Q: What does r2SCAN with independent particles and HSE06's gap, where absorption reaches 1 per μm give for MgTe2O5 (No. 60) (remark: 0.49 eV above the gap)?
A: The photon energy at which absorption reaches 1 per μm is 3.86 eV.

Q: What does r²SCAN give for WPdP8 (C2)?
A: The formation energy is -0.2 eV/atom.

Task: estimate the r²SCAN result for LuAlF6 (lutetium aluminum fluoride) (No. 29) (remark: without LO-TO splitting).
Answer: highest zone-center phonon 808 cm-1

Task: estimate the HSE06 result for MgGa3N3 (P3m1).
Answer: computed least direct gap 2.74 eV and density 5.64 g/cm³

Task: estimate the r2SCAN+rVV10 result for SnCl2 (P-3m1).
Answer: magnetic moment 0.0 μB/atom

Q: What does r2SCAN+rVV10 give for BeICl (No. 12)?
A: The magnetic moment is 0.0 μB/atom.

Q: What does PBEsol give for NaAlSi3 (I4mm)?
A: The volume is 19 Å³/atom.

Q: What does r²SCAN give for NaLi2AsS4 (No. 33)?
A: The magnetic moment is 0.0 μB/atom.

Task: estimate the r2SCAN+rVV10 result for K5Bi4 intermetallic (No. 12).
Answer: formation energy -0.5 eV/atom

Task: estimate the HSE06 result for NaAgRe2O8 (sodium silver rhenium oxide) (No. 82).
Answer: computed band gap 3.9 eV

Q: What does r2SCAN+rVV10 give for KBaP (potassium barium phosphide) (No. 62)?
A: The volume is 37 Å³/atom.

Task: estimate the r²SCAN result for TbTaRu2 (Fm-3m) (remark: 4f moments left out).
Answer: magnetic moment 0.0 μB/atom

Task: estimate the HSE06 result for LiAl(CN2)2 (No. 15).
Answer: computed band gap 4.4 eV

Q: What does r2SCAN+rVV10 give for KBF4 (No. 141)?
A: The density is 2.42 g/cm³, the energy above competing phases is 41 meV/atom and the cohesive energy is 5.04 eV/atom.
Experimentally, KBF4 (orthorhombic, Pnma) has a density of 2.498 g/cm³ (293 K).

Task: estimate the r²SCAN result for Li4NpO5 (I4/m).
Answer: largest atomic moment 0.97 μB, magnetisation 0.00 T and lead of parallel spins over the best other order -4 meV per magnetic atom

Q: What does r2SCAN+rVV10 give for Rb2Sn2O3 (R-3m)?
A: The volume is 23 Å³/atom.
In experiments on it, the volume is 23.07 Å³/atom (diffraction).

Task: estimate the HSE06 result for CsScSn intermetallic (No. 129).
Answer: computed least direct gap 1.24 eV

Q: What does linear response in PBEsol give for LaCoGe3 (lanthanum cobalt germanide) (No. 107)?
A: The electron-phonon coupling λ is 0.26.

Q: What does r2SCAN+rVV10, for the best-conducting or the mean polarisation give for Li2Mg4Hf9N14 (lithium magnesium hafnium nitride) (No. 166) (remark: above a zero of ε1 at 0.41 eV that is too damped to count)?
A: The energy of the lowest plasmon for the best-conducting or the mean polarisation is 21.15 eV.

Task: estimate the r2SCAN+rVV10 with independent particles and r2SCAN+rVV10's gap, where absorption reaches 1 per μm result for CdInGaTe4 (I-4).
Answer: photon energy at which absorption reaches 1 per μm 1.16 eV

Q: What does r²SCAN give for NbRuOsGa (F-43m)?
A: The formation energy is -0.5 eV/atom.

Q: What does PBEsol give for B1 YBi?
A: The phonon-limited resistivity at 300 K along the best direction is 20.35 μΩ cm, the ratio of the highest to the lowest resistivity by direction is 1.00, the phonon-limited resistivity at 77 K by Ziman's formula is 3.66 μΩ cm, the rise of the phonon-limited resistivity with temperature at 300 K is 0.35 % per K, the Drude lifetime of the electrons at 300 K is 34.0 fs and the plasma energy in PBEsol is 2.66 eV.

Q: What does r²SCAN give for Zr2Si3 (zirconium silicide) (No. 59)?
A: The resistivity at 300 K of a square wire 8 nm wide in r2SCAN is 34.5 μΩ cm.

Q: What does HSE06 give for (NO2)NO2Cl2F4 (No. 6)?
A: The computed band gap is 4.5 eV.

Q: What does HSE06 give for RbK2Au3Sb2 (R-3m)?
A: The computed least direct gap is 1.48 eV.

Q: What does HSE06+D3 give for YSbBr6 (No. 146)?
A: The computed band gap is 4.0 eV.

Task: estimate the r2SCAN, for the best-conducting or the mean polarisation result for Li2AgBi (Fm-3m) (remark: above a zero of ε1 at 1.09 eV that is too damped to count).
Answer: energy of the lowest plasmon for the best-conducting or the mean polarisation 11.91 eV

Task: estimate the phonons alone in r2SCAN, at 300 K result for IrTe2 (iridium telluride) (No. 12).
Answer: mean free path of electrons at 300 K in r2SCAN 19.9 nm

Q: What does HSE06 give for SrBiO2I (Cmcm)?
A: The computed band gap is 3.9 eV.

Q: What does Boltzmann equation in PET-OMat, on a structure that the potential relaxed and DFT didn't give for Cs2UO4 (cesium uranium oxide) (No. 139) (temperature: 300)?
A: The share of the lattice thermal conductivity that is tunnelling between modes at 300 K by the Boltzmann equation in a learned potential is 5 %, the share of the heat-carrying phonons' scattering that is by four-phonon collisions at 300 K by the Boltzmann equation in a learned potential is 11 % and the free path beyond which half of the heat is carried at 300 K by the Boltzmann equation in a learned potential is 11.6 nm.

Task: estimate the r²SCAN result for InGaUO6 (P312).
Answer: shear modulus 82 GPa and Young's modulus 215 GPa

Q: What does r²SCAN give for Ca(ClO2)2 (No. 5)?
A: The formation energy is -0.8 eV/atom.
Measurements on Ca(ClO2)2 (phase not stated) find a formation enthalpy of -162.1 kcal/mol (298 K).